DFT results

r²SCAN run on Zn3Cd3S4Se2 (C2/m, #12), on the lattice of Cd3Sn3S4Se2 finished: computed direct band gap = 0.773 eV
r2SCAN+D3(BJ) run on Zr4S2Se5Te (P3m1), -1% biaxial strain in the (0001) plane finished: perpendicular strain ε_⊥ along the (0001) normal = 0.484 %
LDA run on Ir-Co-Al compound Ir4CoAl5 (P4/mmm, #123) (remark: doubtful: it includes the strain energy of another functional's geometry) finished: enthalpy of formation = -0.87 eV/atom
HSE run on rhombohedral double perovskite TaBiBa2O6, at 6 GPa finished: volumetric change = -3.941 %
r²SCAN run on Mn2InTaO6 (R3) finished: cell volume per atom = 11.8 Å3/atom
HSE run on rock-salt titanium(IV) carbide (remark: doubtful: it includes the strain energy of another functional's geometry) finished: enthalpy of formation = -1.02 eV/atom; vs observed: formation enthalpy = -185 kJ/mol (NaCl type, 298 K)
r²SCAN run on lanthanum oxide (La4O3) (I4/mmm, #139), -1% biaxial strain in the (001) plane finished: perpendicular strain ε_⊥ along the (001) normal = 1.005 %
PET-MAD-S 1.6 (machine-learned potential) run on Mo-W compound Mo2W5 (R-3m, #166) finished: frequency of the lowest Γ-point optical mode (negative values denote imaginary frequencies) = 123.4 cm⁻¹
PET-OMat-S (machine-learned potential) run on yttrium manganese tin silicide (YMn2SnSi) (I4mm, #107), +1% uniaxial strain along [110] finished: energy relative to the unstrained structure = 0.850 meV per atom, axial stress under uniaxial loading (tensile positive) = 1.468 GPa
TASK run on Sn2ZrS4Se2 (Cm, #8), +2.4% uniaxial strain along [010], other dimensions held finished: computed direct band gap = 1.776 eV
r²SCAN run on zircon-type ZrSiO4, -1% biaxial strain in the (110) plane finished: cell volume per atom = 10.9 Å3/atom; vs observed: unstrained ZrSiO4 (I41/amd): volume = 10.93 Å³/atom (diffraction)
HSE run on Li12As2BiP (Imm2, #44), -1.2% uniaxial strain along [010] finished: computed direct band gap = 1.856 eV
r²SCAN run on strontium molybdenum tungsten sulfide (SrMoW5S8) (P1, #1), at 5 GPa finished: computed band gap = 0.00 eV
GGA-PBEsol run on Mo-Zn compound MoZn6 (Fm-3m, #225) finished: DOS within ~0.2 eV of E_F = 0.731 states/eV per atom, isotropic shear modulus μ (Hill approximation) = 49.86 GPa, Hill-averaged Young's modulus = 130.1 GPa, C11 = 148.8 GPa, C12 = 92.45 GPa, C44 = 73.05 GPa
rev-vdW-DF2 run on ZrTiSnS6 (R3) finished: cell volume per atom = 21.6 Å3/atom
HSE run on Sn6Pb2Se7S (Cm, #8) finished: computed band gap = 0.97 eV
MACE-MPA-0 (machine-learned potential) run on Ca-Ga-Bi compound CaGa2Bi2 (P63/mmc, #194) finished: bulk modulus B = 36 GPa
PET-OMAD-S (machine-learned potential) run on cesium copper fluoride (CsCuF6) (R-3, #148), +1.5% biaxial strain in the (10-10) plane finished: cell volume per atom = 16.9 Å3/atom
HSE run on LaNiAs2 (P4/nmm), -1% biaxial strain in the (001) plane finished: computed band gap = 0.00 eV
rev-vdW-DF2 run on TiSiC2 (Pmm2, #25) finished: cell volume per atom = 11.3 Å3/atom
PBEsol+SOC run on zirconium niobium nitride (ZrNb2N) (P4/nmm, #129) finished: computed band gap = 0.00 eV
r2SCAN+D3(BJ) run on C3S8 (P-1, #2), at 2 GPa (remark: without LO-TO splitting) finished: highest Γ-point phonon frequency = 1447 cm⁻¹
PET-MAD-S 1.6 (machine-learned potential) run on AgGeSeF (P4/nmm, #129) finished: cell volume per atom = 17.6 Å3/atom
GFN1-xTB (tight binding) run on Ta-Ir compound TaIr7 (Fm-3m, #225) finished: isotropic shear modulus μ (Hill approximation) = 153.1 GPa, Hill-averaged Young's modulus = 377.8 GPa, C11 = 415.1 GPa, C12 = 147.8 GPa, C44 = 167.6 GPa, Poisson's ratio (Voigt–Reuss–Hill average) = 0.234
LDA run on Ru2Ni3 (Immm) finished: DOS within ~0.2 eV of E_F = 1.331 states/eV per atom
r2SCAN+D3(BJ) run on B2Al2NP3 (P3m1), -1% uniaxial strain along [11-20] finished: DOS within ~0.2 eV of E_F = 0.057 states/eV per atom
LDA run on GeBi4S7 (Cm) (remark: doubtful: it includes the strain energy of another functional's geometry) finished: enthalpy of formation = -0.48 eV/atom
r²SCAN run on potassium lithium zinc oxide (KLiZnO2) (C2/m, #12), +1.2% uniaxial strain along [001] finished: cell volume per atom = 12.8 Å3/atom
WC run on barium lanthanum tantalum oxide (Ba2LaTaO6) (R-3, #148) finished: computed direct band gap = 3.782 eV
r2SCAN+D3(BJ) run on AuS2TaO7 (Cmcm, #63) finished: cell volume per atom = 13.6 Å3/atom
LDA run on Ir-In-Pb compound Ir4In3Pb3 (P2/m, #10) (remark: doubtful: it includes the strain energy of another functional's geometry) finished: enthalpy of formation = 0.09 eV/atom
mBJ run on scandium indium gallium oxide (Sc2InGaO6) (R3, #146), +1.5% uniaxial strain along [11-20] finished: CBM effective mass = 0.55 m_0